First-principles data

Compound & Space group & Case & Method & Remark & Calculated E_gap [eV] & measured \\
\hline
CuBaSeF & P4/nmm & - & PBE & - & 1.43 & band gap 3.0 eV (optical measurement) \\
monoclinic HfO2 & - & on the r2SCAN structure & HSE06 & - & 5.63 & band gap 6.0 eV (monoclinic, approximate) \\
Ba4Ge3S9Cl2 & P63 & on the r2SCAN+rVV10 structure & DD-RSH-CAM with spin-orbit coupling & - & 4.72 & band gap 2.91 eV (hexagonal) \\
Ga2Na2GeS6 & Fdd2 & on the r2SCAN structure & HISS & - & 4.43 & band gap 3.1 eV \\
Ba3V2O8 & R-3m & - & r2SCAN & - & 4.18 & band gap 3.8 eV (powder, diffuse reflectance) \\
xenotime YPO4 & I41/amd & on the r2SCAN structure & DD-RSH-CAM with spin-orbit coupling & - & 10.04 & optical gap 8.55 eV (powder, 7 K, exciton peak in VUV luminescence excitation spectrum) \\
KAsSe2 & Cc & - & HSE06 & - & 2.43 & - \\
B3 BeTe & - & - & RPBE & - & 2.20 & band gap 2.8 eV (zinc blende, 300 K, indirect, optical reflection) \\
AsI3 & R-3 & - & HSE06 & - & 3.13 & band gap 2.31 eV (90 K, indirect, optical absorption) \\
WOF4 & P-1 & - & BLYP & it relaxed far from the starting structure & 4.59 & - \\
tetragonal VCeO4 & I4_1/amd & - & r2SCANh & - & 1.24 & band gap 1.8 eV (powder, diffuse reflectance) \\
CuBa2TeO6 & C2/m & - & r2SCAN0 & - & 4.93 & - \\
demicheleite-(Cl) (BiSCl) & - & - & r2SCAN0 & - & 3.62 & band gap 1.89 eV (experimental value quoted from Springer Materials) \\
Pb3B3O10N & Pnma & - & HSEsol & - & 4.49 & - \\
NaCl & - & - & revPBE & - & 5.04 & band gap 8.6 eV (NaCl structure) \\
rhombohedral TaAgO3 & R3c & - & r2SCAN+rVV10 & - & 2.27 & - \\
HgTlCl3 & Pnma & on the r2SCAN+rVV10 structure & HSE06 & - & 3.46 & band gap 2.74 eV (single crystal, 292 K, optical absorption edge) \\
tetragonal KO2 & I4/mmm & - & rev-vdW-DF2 & - & 0.00 & - \\
carlinite (Tl2S) & - & on the r2SCAN+rVV10 structure & an optimally tuned hybrid with spin-orbit coupling & - & 1.22 & band gap 1.12 eV (anti-CdI2-type superstructure, optical absorption) \\
cubic SnCs2Br6 & - & on the r2SCAN+rVV10 structure & DD-r2SCANH with spin-orbit coupling & - & 3.48 & - \\
NaScSe2O6 & Pnma & - & r2SCANh & - & 5.18 & optical gap 5.5 eV (298 K, UV-vis diffuse reflectance) \\
rhombohedral CrBr3 & - & - & r2SCAN+U+rVV10 & - & 2.09 & optical gap 1.68 eV (4.2 K, optical absorption) \\
Zn3P2S8 & P-4n2 & on the r2SCAN structure & QSGW with the vertex & - & 4.39 & band gap 3.12 eV (optical) \\
B1 BaS & - & on the r2SCAN+rVV10 structure & QSGW & - & 4.59 & band gap 4.0 eV \\